Ni4TiSiO8 (F-43m) by PBE+U -> max. atomic spin moment m_s 1.780 Bohr magnetons
BaAg2SnS4 (I222), (001) biaxial strain, ε_∥ = +1%, ε_⊥ = 0 by LDA -> calculated direct gap E_g,dir 0.923 eV
Pb4SnSe5 (R-3m) by r²SCAN -> calculated direct gap E_g,dir 0.290 eV
ZrCd2 (I4/mmm) by GGA-PBEsol (remark: without LO-TO splitting) -> highest phonon wavenumber at q = 0 (without LO–TO splitting) 157 cm⁻¹
ordered Hg0.25Zn0.75S (P3m1), under biaxial strain of -1.5% in the (0001) plane by GGA-PBE (remark: doubtful) -> total (electronic + ionic) dielectric constant 11.8
InZnSiN3 (Cc), +1.2% biaxial strain in the (001) plane by MACE-MPA-0 (machine-learned potential) -> average volume per atom 12.3 Å3/atom
CoNiGeSi (Pmc21), under biaxial strain of -0.75% in the (100) plane by GGA-PBE -> maximum first-shell bond length around silicon 2.745 Å, strain along the (100) plane normal 1.328 %
ZrTiO4 (I-4m2) by GGA-PBEsol -> calculated VBM–CBM gap 2.21 eV [expt.: ZrTiO4 (alloy, Pbcn): band gap = 3.65 eV (diffuse reflectance at room temperature)]
AuCuO4 (Amm2) by LDA (remark: doubtful: it includes the strain energy of another functional's geometry) -> E_f -0.15 eV/atom
NiCu2Al (Cmmm), under biaxial strain of -3% in the (010) plane by GGA-PBE -> maximum first-shell bond length around aluminum 2.635 Å, strain along the (010) plane normal 4.496 %
InGa3N2As2 (Pm), uniaxial strain ∥ [010]: -0.5% by MACE-MPA-0 (machine-learned potential) -> average volume per atom 18.3 Å3/atom
Pt3Cd3Ga2 (Pmm2), 16 GPa by GGA-PBEsol -> volume change -9.789 %
hcp Mg (P63/mmc), 4 GPa by r²SCAN (remark: doubtful) -> avg. Fermi velocity v_F 9.114 10⁵ m/s
Hf5SiN8 (R-3m) by GGA-PBE -> effective mass of electrons 0.35 m_0
TaNbSiGe (Pmm2), 3 GPa by LDA -> density of states within about 0.2 eV of the Fermi energy 0.375 states/eV per atom
TaNbTiN3 (P-62c) by PET-OMat-S (machine-learned potential) -> VRH shear modulus G 156.4 GPa, Young's modulus (Voigt–Reuss–Hill average) 393.6 GPa, Γ-point frequency of the computational cell's topmost phonon branch 705.6 cm⁻¹, ΔE relative to the P-6 configuration -0.806 meV atom⁻¹
MoSeTe, nanosheet by revPBE -> hole effective mass m_h* harmonically averaged over directions 0.807 m_0
Cd2V2O7 (C2/m) by GGA-PBE -> bulk modulus K 82 GPa
Cu2CdSnO4 (C2/m), +2% biaxial strain in the (001) plane, other dimensions held by GGA-PBEsol -> energy difference ΔE with respect to the unstrained lattice 10.11 meV atom⁻¹, half-trace of the in-plane stress tensor (compression negative) 6.168 GPa
Cr2OSI2 (Pmm2), at 2 GPa by B3LYP -> max. atomic spin moment m_s 3.064 Bohr magnetons
Mg2Ti3O8 (P63mc), uniaxial strain ∥ [0001]: -0.75% by GGA-PBEsol -> average lateral strain 0.140 %
Ag2GeS3 (Cmc21) by LDA -> hole effective mass m_h* harmonically averaged over directions 0.903 m_0
La5AlO9 (R3) by MACE-MPA-0 (machine-learned potential) -> bulk modulus K 103 GPa
GeSn2 (P-3m1) by GGA-PBE -> unit-cell edge length a 4.491 Å, unit-cell edge length c 11.04 Å, density 5.342 g/cm³, average nearest-neighbor distance ⟨d_NN⟩ 2.698 Å, minimum distance from Ge to its nearest neighbors 2.683 Å, maximum first-shell bond length around germanium 2.729 Å